First-principles data

1. Fe2Co3PdPt [Cm]: PET-OMat-S (machine-learned potential) isotropic shear modulus μ (Hill approximation) 55.01 GPa, Young's modulus E in the Hill approximation 145.7 GPa, maximum phonon frequency at Γ (simulation cell) 238.7 cm^-1, energy relative to the composition-weighted average of Fe2Co3Pt2 and Fe2Co3Pd2 in their C2/m forms -1.568 meV per atom, isotropic Poisson ratio (VRH) 0.324, polycrystalline longitudinal elastic wave velocity v_l 4.357 km s⁻¹
2. CaPtSiGe2 [I4mm]: DFT-HSE06 mean density of states in a window of roughly ±0.2 eV centred on E_F 0.277 states/eV per atom
3. Cs2SnBrCl3I2 [Fmm2]: DFT-HSE06 energy relative to the composition-weighted average of Cs2SnBr4I2 and Cs2SnCl4I2 in their I4/mmm forms 1.305 meV per atom
4. 1T-tantalum disulphide: MS-B86bl mean density of states in a window of roughly ±0.4 eV centred on E_F 0.455 states/eV per atom
5. TiTa2Ru5Al2(110) surface [P4/mmm], 8.7 Å thick film: rev-vdW-DF2 WF 4.9 eV
6. orthorhombic CuGeO3 [Pmma], Te substituting for Cu, 1 in 8: BEEF-vdW (remark: not the ground state; doubtful: the result may have an error that comes from the set-up or the analysis) theoretical width of the largest electronic gap close to E_F 0.330 eV; vs measured: undoped CuGeO3 (orthorhombic chain germanate, Pmma): band gap 3.5 eV (optical absorption)
7. ZrMoN(110) surface [P4/nmm], 9.0 Å thick film: DFT-r2SCAN WF 3.6 eV
8. Hf2ZrN2(11-20) surface [R3m], 8.0 Å thick film: DFT-r2SCAN WF 3.5 eV
9. IrRhCuSi [F-43m]: DFT-r2SCAN a-axis lattice constant 5.860 Å
10. BaPbCa2SbBiS [I4mm]: DFT-PBEsol formation energy from the elements -1.0 eV per atom
11. Ba2SrSeO6 [Fm-3m], hydrogen at the oxygen position (HO), 1/24 substitution: r²SCAN+D3(BJ) (remark: doubtful: it includes the strain energy of another functional's geometry) energy of substitution 4.3 eV
12. Al6Ge5 [R-3c], Cl substituting for Al, 1 in 24: MACE-MPA-0 (machine-learned potential) energy of substitution -0.3 eV